{"compound": "Fe1 Pt3", "space_group": "Pm-3m", "system": "on the lattice of Ni3Fe", "method": "DFT-PBE", "magnetic moment per atom [μB per atom]": 0.81, "measured": "unstrained Fe1 Pt3 (disordered fcc, Fm-3m): saturation moment per atom = 1 μB (disordered by cold working, low temperature)"}
{"compound": "Li2 O8 Sb1 V3", "space_group": "R-3m", "method": "DFT-r2SCAN", "magnetic moment per atom [μB per atom]": 0.00}
{"compound": "CrW3N4", "space_group": "R-3m", "method": "DFT-PBE", "remark": "doubtful", "magnetic moment per atom [μB per atom]": 0.37}
{"compound": "iron palladium", "space_group": "Pm-3m", "method": "SCAN", "remark": "not the ground state", "magnetic moment per atom [μB per atom]": 1.80, "measured": "FePd (alloy, Fm-3m): saturation moment per atom = 1.685 μB (magnetic induction)"}
{"compound": "La3FeAl2O9", "space_group": "P4/mmm", "method": "DFT-PBEsol", "magnetic moment per atom [μB per atom]": 0.17}
{"compound": "Fe2 Ni1 Pt1", "space_group": "P2/m", "system": "+0.75% biaxial strain in the (001) plane", "method": "DFT-PBE", "magnetic moment per atom [μB per atom]": 1.61}
{"compound": "Ni1 Si1 Ti1", "space_group": "F-43m", "system": "on the lattice of VNiSi", "method": "DFT-r2SCAN", "magnetic moment per atom [μB per atom]": 0.00}
{"compound": "Ba1 Fe2 O6 Ti1", "space_group": "R3", "system": "+1% uniaxial strain along [0001]", "method": "SCAN", "magnetic moment per atom [μB per atom]": 0.00}
{"compound": "Cr1 N2 Ta1", "space_group": "P4/mmm", "method": "DFT-PBEsol", "magnetic moment per atom [μB per atom]": 0.60}
{"compound": "cobalt(II) iodide", "space_group": "C2/m", "method": "DFT (LDA)", "magnetic moment per atom [μB per atom]": 0.13}
{"compound": "Ni4 Si3 Sn1 V4", "space_group": "P-43m", "method": "DFT (LDA)", "magnetic moment per atom [μB per atom]": 0.30}
{"compound": "B2 Fe1 Ni3", "space_group": "Fmm2", "system": "+3% uniaxial strain along [010]", "method": "DFT-r2SCAN", "remark": "not the ground state", "magnetic moment per atom [μB per atom]": 0.53}
{"compound": "Fe2 Pd1 Pt1", "space_group": "Pmmm", "method": "DFT (LDA)", "magnetic moment per atom [μB per atom]": 1.54}
{"compound": "cubic perovskite SRO", "system": "at 10 GPa", "method": "DFT-PBEsol", "magnetic moment per atom [μB per atom]": 0.26, "measured": "SrRuO3 (orthorhombic perovskite, Pnma) at ambient pressure: saturation moment per atom = 0.32 μB (single crystal, magnetization)"}
{"compound": "Ag1 Al1 Co1 F6", "space_group": "P321", "method": "PBE+U", "magnetic moment per atom [μB per atom]": 0.33}
{"compound": "Rb2TlVO4", "space_group": "P21/m", "method": "DFT-r2SCAN", "magnetic moment per atom [μB per atom]": 0.00}
{"compound": "Co1 Ge1 Ni1", "space_group": "P3m1", "method": "vdW-DF", "magnetic moment per atom [μB per atom]": 0.06}
{"compound": "Ni6 Si2 Y3", "space_group": "Im-3m", "method": "DFT-PBE", "magnetic moment per atom [μB per atom]": 0.00}
{"compound": "La2CoAlO6", "space_group": "P4/mmm", "system": "+2% biaxial strain in the (100) plane, other dimensions held", "method": "rSCAN", "magnetic moment per atom [μB per atom]": 0.20}
{"compound": "Pt1 Si1 V1", "space_group": "F-43m", "method": "DFT-PBEsol", "magnetic moment per atom [μB per atom]": 0.33}
{"compound": "K1 S2 Ti1", "space_group": "R-3m", "system": "+3% biaxial strain in the (11-20) plane", "method": "DFT-PBEsol", "magnetic moment per atom [μB per atom]": 0.23}
{"compound": "GeFe2O4", "space_group": "Fd-3m", "system": "+2.4% biaxial strain in the (110) plane", "method": "DFT-PBEsol", "magnetic moment per atom [μB per atom]": 1.14}
{"compound": "Li7 Mo1", "space_group": "Fm-3m", "method": "DFT-PBEsol", "magnetic moment per atom [μB per atom]": 0.41}
{"compound": "Fe1 Mn1 Ni6", "space_group": "P4/mmm", "method": "DFT-PBEsol", "magnetic moment per atom [μB per atom]": 1.26}
{"compound": "Br1 Mn2 P1", "space_group": "Cm", "system": "-2% uniaxial strain along [100]", "method": "DFT-PBEsol", "magnetic moment per atom [μB per atom]": 0.00}
{"compound": "chromium thiophosphate", "space_group": "C2/m", "system": "-1.5% biaxial strain in the (001) plane", "method": "DFT (LDA)", "magnetic moment per atom [μB per atom]": 0.50}
{"compound": "manganese sulfide", "space_group": "P63/mmc", "system": "at 6 GPa", "method": "DFT-PBE", "magnetic moment per atom [μB per atom]": 0.00}
{"compound": "ZrVN2", "space_group": "P4/mmm", "method": "DFT-PBE", "remark": "doubtful", "magnetic moment per atom [μB per atom]": 0.32}
{"compound": "Sr3CoSi2O8", "space_group": "C2/c", "method": "DFT-r2SCAN", "magnetic moment per atom [μB per atom]": 0.21}
{"compound": "Gd1 O3 Y1", "space_group": "P3m1", "system": "+2% uniaxial strain along [1-100]", "method": "DFT-PBE", "magnetic moment per atom [μB per atom]": 1.40}
{"compound": "Co1 O3 Sc1", "space_group": "P4mm", "system": "at 3 GPa", "method": "DFT-PBE", "magnetic moment per atom [μB per atom]": 0.39}
{"compound": "Co11 Li1 O17", "space_group": "R3m", "method": "DFT-r2SCAN", "magnetic moment per atom [μB per atom]": 0.21}